Computed values

Nb4VN5 [P-6m2] | LDA | mean atomic volume: 10.1 Å3/atom
PdNi3GeSi3 [Pm] | SevenNet-l3i5 (machine-learned potential) | mean atomic volume: 13.2 Å3/atom
Mg7S4Se3 [R3m] | PBEsol | mean atomic volume: 24.0 Å3/atom
SnO2 [#92], at 6 GPa | PBEsol | mean atomic volume: 12.2 Å3/atom [experimental value: SnO2 (P42/mnm) at ambient pressure: volume 11.92 Å³/atom (diffraction)]
GeBiGaTe4 [#119] | PBE | mean atomic volume: 31.1 Å3/atom
L12 YAl3 | LDA | mean atomic volume: 18.3 Å3/atom
PdNiGeSi [Pmn21] | PBEsol | mean atomic volume: 13.9 Å3/atom
Ba2LaNbO6 [#123] | PBEsol | mean atomic volume: 16.4 Å3/atom [experimental value: Ba2LaNbO6 (C2/m): volume 16.10 Å³/atom (diffraction)]
Sc6HgAlC2 [#123], (001) biaxial strain, ε = -1.5% | PBEsol | mean atomic volume: 17.5 Å3/atom
vacancy-ordered double perovskite Cs2SnCl6 [#225], (001) biaxial strain, ε = -2% | PBE | mean atomic volume: 33.6 Å3/atom [experimental value: unstrained Cs2SnCl6 (Fm-3m): volume 30.77 Å³/atom (diffraction)]
ordered GaP0.25As0.75 [#8] | rSCAN | mean atomic volume: 22.1 Å3/atom
AuSbTe2 [#156] | PBE | mean atomic volume: 37.1 Å3/atom
V12AlSn3 [#47], at 20 GPa | PET-OMat-S (machine-learned potential) | mean atomic volume: 13.4 Å3/atom
hexagonal Na3Bi [#194] | optB86b-vdW | mean atomic volume: 30.6 Å3/atom
Cd6SeTe5 [#65] | r2SCAN | mean atomic volume: 27.4 Å3/atom
CO2 [C2], -3% biaxial strain in the (001) plane | PET-MAD-S 1.6+D3(BJ) (machine-learned potential) | mean atomic volume: 8.7 Å3/atom [experimental value: unstrained CO2 (Pa-3): volume 14.82 Å³/atom (150 K, diffraction)]
MnCoTe2S2 [#6] | PET-OMat-S (machine-learned potential) | mean atomic volume: 17.8 Å3/atom
TiWO5 [#31], (100) biaxial strain, ε = -1.5% | PET-OMat-S (machine-learned potential) | mean atomic volume: 13.3 Å3/atom
TiMoRu3Co3 [#6] | PBE | mean atomic volume: 12.9 Å3/atom
ordered Zn0.5Hg0.5Se0.5Te0.5 [#160], (10-10) biaxial strain, ε = -4.5% | PBE | mean atomic volume: 29.0 Å3/atom
TiGeO4 [F-43m], at 6 GPa | WC | mean atomic volume: 21.5 Å3/atom
Au3Mg [Pm-3m] | PBEsol | mean atomic volume: 16.9 Å3/atom [experimental value: Au3Mg (Cmcm): volume 16.92 Å³/atom (diffraction)]
LiBi [#123], under uniaxial strain of +1.6% in the [100] direction | MACE-MPA-0 (machine-learned potential) | mean atomic volume: 24.2 Å3/atom
ZrGe3O8 [#21], (001) biaxial strain, ε = -0.5% | PET-OMat-S (machine-learned potential) | mean atomic volume: 11.7 Å3/atom